## orthorhombic BrNNb (Pmn2₁, orthorhombic)
rev-vdW-DF2 results
V/N: 21 Å3/atom

## Si2CGe (P3m1), +2.25% uniaxial strain along [1-100]
DFT (PBEsol) results
lattice parameter along the a axis: 3.431 Å
c-axis length: 17.93 Å
ρ: 3.890 g/cm³
average nearest-neighbor distance: 2.051 Å
d_min(Si–first shell): 1.892 Å
maximum first-shell Si–neighbour separation r_max: 2.344 Å

## Li3N (P6/mmm), -1.5% biaxial strain in the (10-10) plane
DFT (PBEsol) results
c-axis length: 3.792 Å
ρ: 1.366 g/cm³
average nearest-neighbor distance: 1.977 Å
d_min(N–first shell): 1.896 Å
maximum first-shell N–neighbour separation r_max: 2.101 Å
ε_⊥ (normal to the (10-10) plane): 0.472 %
measured: unstrained Li3N (P6/mmm): a = 3.665, c = 3.889 Å, density = 1.27 g/cm³

## monoclinic IrNiRu₂Si₈ (P2/m, monoclinic), +0.5% biaxial strain in the (001) plane
DFT (r2SCAN) results
V/N: 15 Å3/atom

## trigonal As₂Ga₆PSb₃ (P3m1, trigonal)
PET-OMat-S (machine-learned potential) results
enthalpy of formation: -0.2 eV atom⁻¹

## Janus SnSSe (P3m1)
GW (G₀W₀@PBEsol) results
calculated lowest direct bandgap: 1.776 eV

## wurtzite magnesium telluride
HSE06@PBE results
calculated band gap E_g: 3.1 eV
measured: band gap = 3.49 eV (β, wurtzite, direct)

## InBNP (P-6m2)
r²SCAN+rVV10 results
remark: doubtful: it relaxed to a cell whose proportions differ from the given one's by over 8%
V/N: 18 Å3/atom

## trigonal Ga₂NP (P3m1, trigonal)
DFT (r2SCAN) results
DOS within ~0.2 eV of E_F: 0.065 states/eV per atom

## ZnNiSb2 (P-3m1)
DFT (PBE) results
V/N: 20 Å3/atom

## rock-salt ZrN (Fm-3m)
DFT (PBEsol) results
DOS within ~0.2 eV of E_F: 0.324 states/eV per atom
⟨v_F⟩: 10.42 10⁵ m/s
Voigt–Reuss–Hill shear modulus: 165.1 GPa
aggregate Young's modulus Y (VRH): 411.8 GPa
C11: 598.2 GPa
C12: 108.2 GPa
measured: shear modulus = 159 GPa (NaCl type), Young's modulus = 510 GPa (fcc), C11 = 471 GPa (rock salt), C12 = 88 GPa (295 K, neutron scattering)

## hexagonal CdPd (P-6m2, hexagonal), on the lattice of AgCd
DFT (r2SCAN) results
C13: 53.97 GPa
C33: 122.4 GPa
C44: 23.13 GPa
Hill-averaged Poisson ratio: 0.349
polycrystalline longitudinal elastic wave velocity v_l: 3.215 km s⁻¹
transverse elastic wave velocity in the polycrystal: 1.549 km s⁻¹